Calculated properties

SnSi3 in Pmn21 by mTASK => computed smallest direct gap 0.985 eV
ScInN2 in Cmmm by LDA => computed smallest direct gap 1.651 eV
LaNbSe4 in P2/c by GGA-PBEsol => computed smallest direct gap 0.579 eV
Pb4Ta2O9 in P63/m by LDA => computed smallest direct gap 2.673 eV
In3Al2Sb2As3 in R3m, No. 160, -1% uniaxial strain along [1-100] by r2SCAN0+SOC => computed smallest direct gap 0.856 eV, energy relative to the unstrained cell 0.792 meV/atom, uniaxial stress, positive in tension -0.910 GPa
Bi2O2Te in I4/mmm, No. 139, -1.6% biaxial strain in the (110) plane by r²SCAN => computed smallest direct gap 1.355 eV
anatase-type TaNO, -4.5% biaxial strain in the (001) plane, other dimensions held by LDA => computed smallest direct gap 2.055 eV; vs experiment: unstrained TaNO (C2/m): smallest direct gap 2.59 eV (powder, optical)
Zn2Si2PAs3 in C2, No. 5 by GW (G0W0 from r2SCAN) => computed smallest direct gap 1.742 eV
AgAuI2 in P6_3/mmc, No. 194 by r²SCAN => computed smallest direct gap 1.491 eV
ScGe2SbSeS4 in Cm by r²SCAN => computed smallest direct gap 1.276 eV
SnO in Pmn2_1, No. 31, -2% biaxial strain in the (001) plane by mBEEF => computed smallest direct gap 2.120 eV; vs experiment: unstrained SnO (P4/nmm): smallest direct gap 2.5 eV
monoclinic WO3 in P2_1/c, No. 14, -3% uniaxial strain along [100] by LDA => computed smallest direct gap 1.908 eV; vs experiment: unstrained WO3 (P21/c): smallest direct gap 3.5 eV (direct optical gap, photoelectrochemical)
AlNbO4 in Cmmm, No. 65 by HSE => computed smallest direct gap 2.924 eV, hole mass (harmonic mean over directions) 1.608 m_e
Pb3Mg2S5 in R-3m, on the lattice of Pb3Cd2S5 by rMS-RPBEl => computed smallest direct gap 1.259 eV
Ba2Ca2SiGeSe8 in Pm, No. 6, on the lattice of Ba2Ca2SiGeS8 by HSE => computed smallest direct gap 2.683 eV
AgAlCl3Br in P1, No. 1, on the lattice of AgGaCl3Br by HISS+SOC => computed smallest direct gap 5.753 eV
orthorhombic SnS in Pnma, No. 62, +1.2% biaxial strain in the (010) plane by HSE => computed smallest direct gap 1.794 eV; vs experiment: unstrained SnS (alpha-SnS, orthorhombic Pnma): smallest direct gap 1.39 eV (single crystal, 27 K, spectroscopic ellipsometry)
Na2HgSe2 in I4/mmm, -0.8% biaxial strain in the (001) plane by TASK => computed smallest direct gap 2.636 eV
InGaSTe2 in Cc, No. 9 by evGW@r2SCAN => computed smallest direct gap 2.599 eV
LaLuCu2O2Se2 in P4mm, No. 99, +2% biaxial strain in the (100) plane, other dimensions held by r2SCANh => computed smallest direct gap 1.933 eV
Mg2NaAlTe4 in I-42m, No. 121, on the lattice of Mg2AgAlTe4 by TASK => computed smallest direct gap 4.285 eV
Ga4NAs2Sb in I-42m, at 0.5 GPa by HSE => computed smallest direct gap 1.066 eV
AgGa2AsSe2 in I-4m2, No. 119 by PBE0 => computed smallest direct gap 1.516 eV
Ca4P2ClI in R-3m, No. 166 by r2SCAN+D3(BJ)-ATM => computed smallest direct gap 2.148 eV